DFT results

Crystal	Symmetry	Case	experiment	Functional	Remark	Result
tetragonal Pt5Ni3Si4	#121	ordered, space group I-42m, 42% unlike pairs	-	LDA	doubtful: it includes the strain energy of another functional's geometry	energy of formation -0.63 eV/atom
PbBiTe3	P-31m	-	-	MACE-MPA-0+D3(BJ) (machine-learned potential)	doubtful: it relaxed to a cell whose proportions differ from the given one's by over 8%	energy of formation -0.08 eV/atom
rhombohedral rhenium hexafluoride (ReF6)	#148	pressure: 4 GPa	ReF6 (cubic, Im-3m) at ambient pressure: density 4.06 g/cm³ (solid, not liquid)	r2SCAN+D3(BJ)	doubtful: the run may have ended in a false, metastable or unconverged electronic or spin state	lattice constant a 4.671 Å; lattice constant c 13.07 Å; density 6.054 g/cm³; change in volume -15.96 %
tetragonal Ga2MoTi2	#127	-	-	GGA-PBEsol	-	density of states within about 0.2 eV of the Fermi level 0.666 states/eV per atom
tetragonal calcium tellurate (CaTeO4)	#88	-	-	SevenNet-l3i5 (machine-learned potential)	-	elastic constant C11 126.0 GPa; elastic constant C12 73.60 GPa; elastic constant C13 37.53 GPa; elastic constant C33 103.9 GPa; elastic constant C44 11.25 GPa
hexagonal LiICl2	#194	pressure: 2 GPa	-	HSE	-	mean electron mass 0.49 m_e
orthorhombic Co4La2SiGeN2	#38	treated as non-magnetic	-	HSE	-	density of states within about 0.4 eV of the Fermi level 0.529 states/eV per atom
InWN3	Pmc21	+2% biaxial strain in the (001) plane	-	AK13	-	median energy of the optical transitions 4.133 eV
trigonal dimanganese nitride (Mn2N)	#162	-	-	OFR2	-	energy of formation -0.44 eV/atom
rhombohedral VZrHfS6	#146	with the lattice vectors of HfZrVSe6	-	r2SCAN+D3(BJ)	-	density of states within about 0.2 eV of the Fermi level 0.427 states/eV per atom; spin polarisation near the Fermi level 93.37 %; largest spin moment on one atom 1.238 μB
orthorhombic Ga3Sc2	#71	-	-	PET-MAD-S 1.6 (machine-learned potential)	-	energy of formation -0.60 eV/atom
monoclinic C4H4N6Te5	#14	-	-	HSE06+D3	-	mean distance from the Te site to its first shell of neighbours 2.459 Å
monoclinic FeCo	#12	-	FeCo (Pm-3m): volume 11.66 Å³/atom (diffraction)	GGA-PBEsol	-	volume 9.8 Å³/atom
C4Cl4S3	P-1	at 1.5 GPa	-	CAM-B3LYP	-	theoretical band gap 5.89 eV
monoclinic Hg2MgSe3	#9	-	-	B3LYP	-	theoretical smallest direct gap 1.222 eV
tetragonal Ni3Fe2V	#123	-	-	r²SCAN	-	net moment 1.16 μB/atom